DFT results

crystal	symmetry	case	functional	remark	result	observed
ordered ZnTe0.75Se0.25	P-43m	face: (1 1 0), atoms: as cut	a search for surface states (r2SCAN+rVV10)	-	theoretical energy gap at the crystal face 1.35 eV	-
scandium copper telluride (Sc7Cu2Te2)	Imm2	-	r2SCAN	the magnetic order is undecided	largest site-resolved magnetic moment 0.19 μ_B; magnetic polarization J 0.09 T; absolute DOS spin polarization at EF 19 %; energy of the lowest non-ferromagnetic order relative to the ferromagnetic state 2 meV per magnetic atom	-
alpha-quartz-type boron phosphate	-	-	r2SCAN+rVV10	-	enthalpy of formation -2.5 eV/atom	-
cubic BZO	Pm-3m	-	HSE06	-	theoretical minimum direct energy gap 4.97 eV; theoretical energy gap including spin-orbit interaction 4.66 eV	smallest direct gap 5.3 eV (cubic perovskite, Γ-Γ), band gap 5.33 eV (cubic perovskite)
ordered Ge0.5Si0.5O2 (100) surface	I-4	-	r2SCAN	-	E_surf 1.2 J m-2	-
t-sodium thiophosphate	-	-	r2SCAN	-	theoretical band gap 2.7 eV	band gap 4.05 eV (powder, UV-vis diffuse reflectance)
CeNiAl	P-62m	(11-20) surface, no spin	r2SCAN	-	E_surf 1.5 J m-2	-
CaZrGeO5	P-1	-	HSEsol	-	enthalpy of formation -2.9 eV/atom	-
CaPt3 intermetallic	Pm-3m	(111) slab	r2SCAN	-	workfunction 3.8 eV	-
B2 TiCo	-	-	r2SCAN	-	density ρ 6.65 g/cm³; cohesive energy per atom 5.11 eV/atom; density of states at the Fermi level 0.578 per eV per atom	-
CaMn2O4	Pbcm	-	HSE06	-	volume per atom 11 Å^3/atom	volume 10.84 Å³/atom (280 K, diffraction)
Pd2Ag2Al	I4/mmm	(107) surface	PBEsol	-	E_surf 1.4 J m-2	-
indium hafnium nitride (InHf4N3)	P63/mmc	-	LDA	-	volume per atom 14 Å^3/atom	-
ordered GeTe0.8Se0.2	Imm2	-	HSE06	-	theoretical band gap 0.7 eV	-
Ta2Al3 intermetallic	C2/m	-	r2SCAN	-	ΔE for the lowest-energy site swap of two unlike atoms 0.79 eV	-
scandium sulfide (Sc4S)	R-3m	(0001) slab	r2SCAN+rVV10	-	E_surf 1.2 J m-2	-